DFT results

r²SCAN run on columbite-type SnO2 finished: a = 4.732 Å, unit-cell parameter b = 5.743 Å, lattice constant c = 5.238 Å; vs expt.: a = 4.714, b = 5.727, c = 5.214 Å (powder, X-ray diffraction, on the paper's own axes)
HSE06+D3(BJ) run on cubic KBH4 (space group F-43m), (110) surface, 7.1 Å film finished: calculated direct gap E_g,dir = 6.169 eV